DFT results

When FeAl15Sb12As4 (space group R3m, #160) is calculated with r2SCAN+rVV10, the ΔHf is -0.25 eV per atom.
When MgAuSb (space group F-43m, #216) is calculated with RPBE, the hydrogen adsorption energy calculated with the RPBE functional is 0.15 eV.
When SrInAlTe4 (space group P4/nbm, #125) is calculated with DFT (r2SCAN), the minimum swap energy ΔE_swap over pairs of unlike atoms is 0.16 eV.
When a dilute Zn solute in Zr6C5 (space group C2/m) is calculated with DFT (r2SCAN), the solution enthalpy ΔH_sol of zinc is 1.93 eV, the E_sol(Zn) at the solubility limit is 2.40 eV and the misfit volume of Zn is 11.2 Å3.
When Y7Cu16NbO32 (space group C2) is calculated with r2SCAN+U, the bulk elastic modulus is 176 GPa.
We ran r2SCAN+rVV10 on the (104) surface of Ir4Ge5 (space group P-4c2) (remark: may be polar) and found that its γ_surf is 1.79 J m-2.
We ran DFT (r2SCAN) on a RhHf7O16(001) slab (space group P1, #1) (remark: may be polar) and found that its γ_surf is 1.39 J m-2.
When LaPdIn (space group P-62m) is calculated with DFT (r2SCAN), the total magnetic moment per atom is 0.00 μB/atom.
As measured, PtSn (P63/mmc) has a volume of 19.81 Å³/atom (diffraction). When NiAs-type PtSn (space group P63/mmc, #194) is calculated with DFT (PBEsol), the atomic volume is 20.0 Å3/atom.
When NbB (Cmcm) is measured, the volume is 11.39 Å³/atom (diffraction). We ran DFT (r2SCAN) on NbB (space group Fm-3m) and found that its atomic volume is 12.2 Å3/atom.
When a Hf2AlC MAX phase(10-10) slab (space group P63/mmc, #194) is calculated with DFT (r2SCAN), the γ_surf is 1.98 J m-2.
We ran r2SCAN+D4 on Bi10Te3 (space group R-3m, #166) and found that its bulk elastic modulus is 31 GPa.
When a MgZn3O4(010) slab (space group Pmc21, #26) is calculated with RPBE, the hydrogen adsorption energy calculated with the RPBE functional is 0.23 eV.
When Nd4Cu2O7 (space group C2/m) is calculated with DFT (r2SCAN), the bulk elastic modulus is 126 GPa.
We ran DFT (r2SCAN) on NaPaO3 (space group Pm-3m, #221) and found that its ΔHf is -3.22 eV per atom.
We ran DFT (r2SCAN) on a tetragonal barium titanium oxide(100) slab and found that its γ_surf is 1.18 J m-2.
When a neutral Te vacancy in CsBiHgTe3 (space group Cmcm) is calculated with r2SCAN+rVV10, the change in total supercell magnetisation on introducing a vacancy is 0.00 μB.
We ran DFT (r2SCAN) on barium zinc oxysulfide (space group Cmcm, #63) and found that its theoretical density is 5.33 g/cm³, its energy above the convex hull of competing phases is -22 meV/atom and its cohesive energy per atom is 4.38 eV per atom.
We ran DFT (r2SCAN) on a dilute Ne solute in TiV2C (space group Cmcm) and found that its solution energy of Ne on the C site is 6.52 eV, its ΔH_sol(Ne on C site) at saturation is 6.52 eV and its change in supercell volume on replacing one carbon atom with neon is 9.2 Å3.
When MgFeTi4O10 (space group Amm2, #38) is calculated with r2SCAN+U, the calculated electronic band gap is 1.48 eV.
We ran RPBE on a lithium iridate(1-10) slab (space group P-1, #2) and found that its RPBE adsorption energy of CO is -2.264 eV.
We ran DFT (r2SCAN) on a KLi3SiO4(101) slab (space group I4/m, #87) (remark: may be polar) and found that its γ_surf is 0.76 J m-2.
We ran DFT (r2SCAN) on TmAsS (space group Pnma, #62) and found that its ΔHf is -1.77 eV per atom.
We ran DFT (r2SCAN) on La5Ge3 (space group P63/mcm, #193) and found that its atomic volume is 30.7 Å3/atom.
When CeCoAl4 (space group Pmma, #51) is calculated with DFT (PBEsol), the theoretical density is 5.00 g/cm³, the energy above the convex hull of competing phases is 11 meV/atom and the total density of states (TDOS) at EF is 1.17 per eV per atom.
We ran DFT (r2SCAN) on ZrTi2Ga5 (space group I4/mmm) and found that its atomic volume is 16.2 Å3/atom.
When C6O3N6 (space group P21, #4) is calculated with derived from HSE06, and from the study of self-trapping (r2SCAN+rVV10, with the carrier's self-interaction removed), with any spin-orbit correction, the calculated conduction band minimum relative to the small hole polaron level, with any spin-orbit correction to Eg is 3.36 eV.
We ran DFT (r2SCAN) on RuBe3Cd4Sn8P16 (space group I-4) and found that its atomic volume is 22.9 Å3/atom.
When SrCa7In16O32 (space group P-43m, #215) is calculated with r2SCANh, the calculated electronic band gap is 3.41 eV.
We ran r2SCAN+U ΔSCF, scaled to measurement on yavapaiite-type BaGe(PO4)2 (space group C2/m, #12) and found that its estimated energy of the first Ce³⁺ 4f–5d absorption band is 4.06 eV.
We ran DFT (r2SCAN) on Y3RuCu2 (space group P4/mmm) and found that its atomic volume is 20.4 Å3/atom.
We ran DFT (r2SCAN) on Sr2BeO3 (space group Cmce, #64) and found that its atomic volume is 13.3 Å3/atom.